Crystal  Space group  Case  experiment  Method  Remark  Result
CdHg2Zn3O6  Cm, monoclinic  (100) in-plane biaxial strain of -3%  -  GGA-PBEsol  -  volume 13.7 Å³/atom
ScN  F-43m  on the lattice of InN  unstrained ScN (Fm-3m): Debye temperature 721 K  optB86b-vdW  -  Poisson's ratio (Hill average) 0.296; longitudinal speed of sound in a polycrystal 7.254 km/s; transverse speed of sound in a polycrystal 3.905 km/s; elastic Debye temperature 517.1 K
CuCdZn4O6  Cm, monoclinic  -  -  GGA-PBE  -  mean distance from the Cu site to its 4 nearest neighbours 1.992 Å
VBrCl  Cm, monoclinic  at p = 0.5 GPa  -  PBE+D3(BJ)  doubtful: differences from other cells or methods may come from unequal k-meshes, smearings or other settings  largest spin moment on one atom 2.312 μB
Na2Co2B2O7  P-31c, trigonal  -  -  PBE+U  -  computed gap between filled and empty bands at the mesh's k-points, which can be wider than the band gap (0 if under 0.1 eV) 0.41 eV
CdO  Fm-3m, cubic  at p = 8 GPa  CdO (Fm-3m) at ambient pressure: volume 12.95 Å³/atom (diffraction)  SCAN  -  volume 12.4 Å³/atom
Ge5HfN8  I-4, tetragonal  -  -  GGA-PBE  doubtful  formation energy -0.13 eV/atom
ScHfCu2  P4/mmm, tetragonal  -  -  GGA-PBE  -  volume 17.2 Å³/atom
BaH2  Pnma, orthorhombic  -  formation enthalpy -40.9 kcal/mol (distorted PbCl2 type)  GGA-PBEsol  -  formation energy -0.53 eV/atom
Zn2SSe  R3m, rhombohedral  -  -  r²SCAN  doubtful: it includes the strain energy of another functional's geometry  formation energy -0.91 eV/atom
Sc3GaN4  Cmmm, orthorhombic  -  -  GGA-PBEsol  -  formation energy -1.57 eV/atom
FeTi2S2Se2  C2/m, monoclinic  -  -  revPBE  doubtful: it includes the strain energy of another functional's geometry  formation energy -0.89 eV/atom
ZrOS  P-4m2, tetragonal  -  -  GGA-PBEsol  -  mean electron effective mass 1.13 m_e
Nd2O2S  P-3m1, trigonal  -  -  r²SCAN  -  largest spin moment on one atom 2.662 μB
Cd4Se3Te  P3m1, trigonal  ε_[0001] = +1.5%, uniaxial  -  bond-order (force field)  -  energy relative to the unstrained cell 1.259 meV/atom; uniaxial stress, positive in tension 0.905 GPa
Ga5Al3P4As4  R3m, rhombohedral  -  -  PBEsol+D3(BJ)  doubtful: it includes the strain energy of another functional's geometry  formation energy -0.36 eV/atom